With MGGAC, we obtain for the neutral point defect V_La (next to 3 As, 1 Bi and 2 Sb) in La₄As₂SbBi [P2/m] (simulation box of 32 atoms) a DOS within ~0.4 eV of EF of 0.183 states/eV per atom.

With r²SCAN+SOC, we obtain for Y₈SbAs₃Te₄ [R3̄m] a DOS within ~0.4 eV of EF of 0.364 states/eV per atom.

Calculations on the (100) surface of Sc2Zn2Sn [P4/mbm] (6.8 Å film) with HSE06 yield a vacuum work function of 3.5 eV.

With r2SCAN, we obtain for the (101̄0) surface plane of SnPd₆Te₂ [P6̄2m] (6.4 Å thick film) a vacuum work function of 4.5 eV.

With HSE06, we obtain for Hf₄GePN₂ [P6̄m2] a DOS within ~0.4 eV of EF of 0.270 states/eV per atom.

With vdW-DF2, we obtain for the neutral point defect V_Ti (next to 7 Co and 7 Ti) in Co₃Ti₄ [R3̄] (simulation box of 28 atoms) a DOS within ~0.4 eV of EF of 1.191 states/eV per atom, a spin polarization around the Fermi energy of 12.14 %, a total spin moment per cell of 5.179 μB and a largest on-site spin moment of 0.514 μB.

Calculations on the (100) surface plane of AlBiO₃ [Pnma] (8.1 Å thick film) with HSE06 yield a conduction band minimum below the vacuum level of 2.6 eV.

With PBEsol, we obtain for the point defect Rh_Co (site 5 of 6) in Cu₅Co₆Ru₃ [P3m1] (16.7% Rh doping) (remark: doubtful) a DOS within ~0.4 eV of EF of 0.998 states/eV per atom, a spin polarization around the Fermi energy of -18.84 %, a total spin moment per cell of 5.723 μB and a largest on-site spin moment of 1.747 μB.

Calculations on the (010) surface plane of ordered Sc₀.₄In₀.₂Al₀.₄N [Imm2] (8.8 Å thick film) with r²SCAN+D3(BJ)-ATM yield an ionization potential (IP) of 4.3 eV.

Calculations on the (100) surface plane of Ru₂ScKO₆ [Imm2] (8.4 Å thick film) with PBEsol (remark: doubtful) yield a surface energy of 1.1 J/m².

With LDA, we obtain for RuMoNb₂ [P4/mmm] a DOS within ~0.4 eV of EF of 0.591 states/eV per atom.

Measurements on SnS2 (P-3m1) find a band gap of 2.25 eV (2H polytype, hexagonal layered, single crystal, 300 K, FTIR optical absorption). Calculations on berndtite (SnS₂) [P3̄m1] with r²SCAN+D3(BJ) yield a computed E_gap of 1.8 eV.

Calculations on the point defect Ge_B (site 2 of 2) in β-CuB₄O₇ (substitution level 1/16) with PBEsol yield a substitution energy of 3.5 eV.

With LDA+U+SOC, we obtain for the (001) surface of NdP [Fm-3m] (5.8 Å film) a magnetization M of 1.5 μB per atom.

With LDA, we obtain for the (110) surface of Sc4Te4Se [C2/m] (11.3 Å film) (remark: doubtful: it includes the strain energy of another functional's geometry) a surface energy of 1.1 J/m².

With HSE06, we obtain for the point defect Hg_In (site 1 of 5) in ordered BaIn₃.₅Al₀.₅ [C222] (substitution level 1/21) (remark: doubtful: it includes the strain energy of another functional's geometry) a substitution energy of 0.0 eV.

Calculations on CdPtRh2O6 [Cmmm] with WC yield a DOS within ~0.4 eV of EF of 0.635 states/eV per atom.

With LAK, we obtain for NaLi3B4C4 [P-6m2] an E_f of -0.3 eV/atom.

With HISS, we obtain for the (010) surface plane of ordered Mg₀.₂₅Zn₀.₇₅Se₀.₂₅Te₀.₇₅ [Cm] (10.7 Å thick film) a conduction band minimum below the vacuum level of 3.2 eV.

Calculations on the (001) surface plane of Ag₃Au₄La₂ [Fmmm] (7.2 Å thick film) with r2SCAN (remark: doubtful) yield a vacuum work function of 3.7 eV.

Calculations on the neutral point defect V_Se (site 2 of 4) in Pb₆SSe₄Te [P1] (simulation box of 36 atoms) with r2SCAN yield an average outward relaxation of the first-neighbor shell around the defect of -0.082 angstrom and a maximum displacement of a host atom from its unrelaxed position of 0.361 angstrom.

With BLYP, we obtain for the point defect Br_O (next to 3 V) in V₂CaO₅ [P2₁/m] (substitution level 1/20) a total spin moment per cell of 1 μB and a largest on-site spin moment of 1.564 μB.

With PET-MAD-S 1.6 (machine-learned potential), we obtain for Rh₃V₂ [Immm] a bulk elastic modulus of 210 GPa.

With HSE06, we obtain for the (112̄0) surface plane of Al₂CuNi₃Hf₂ [P3m1] (4.1 Å thick film) a vacuum work function of 4.3 eV.

With r2SCAN, we obtain for CrWNb₂C₂ [P4mm] a volume per atom of 12 A^3/atom.

With PBEsol, we obtain for the (100) surface plane of FeBaSi₃ [I4mm] (10.6 Å thick film) an average nearest-neighbour interatomic distance of 2.492 angstrom, a height difference between the highest and lowest nuclei in the film of 9.017 angstrom and a minimum atomic pair distance r_min of 2.220 angstrom.

Calculations on the (110) surface plane of ZnCoY₂ [Fm3̄m] (7.2 Å thick film) with r²SCAN+rVV10 yield a vacuum work function of 3.4 eV.

Calculations on VGdO₄ [I4₁/amd] with rMS-RPBEl yield a largest on-site spin moment of 6.813 μB.

With AM05, we obtain for Ti₄Hf₃N₇ [I4mm] a DOS within ~0.4 eV of EF of 0.394 states/eV per atom.

With PBEsol, we obtain for Co₂Cu₄Ba₄O₄SeS₃ [Amm2] a magnetization M of 0.2 μB per atom.

With PBEsol, we obtain for MoP₂ [Cmc2₁] a DOS within ~0.4 eV of EF of 0.177 states/eV per atom.

Calculations on a film, in (100) orientation, of TaLaGe (thickness: approx. 8 Å, indexing: ordered cell) with HSE06 yield a computed E_gap of 0.0 eV.